Calculated properties

Within Boltzmann equation in r2SCAN+rVV10, ordered Cd0.5Zn0.5Te [P-4m2] is found to have an anisotropy factor κ_lat(max)/κ_lat(min) at T = 300 K from the BTE with the r2SCAN meta-GGA of 1.16, a minimum over directions of the lattice thermal conductivity κ_l at 300 K from r2SCAN Boltzmann transport of 5.11 W/mK, a mean phonon Γ/ω (r2SCAN+vdW, 300 K) of 1.5 % and a BTE-calculated mean phonon thermal conductivity κ_ph at 300 K using the r²SCAN functional of 5.66 W/mK. Experiment gives Cd0.5Zn0.5Te (alloy, F-43m) a thermal conductivity of 2.473 W/(m K) (295 K, photopyroelectric diffusivity and effusivity).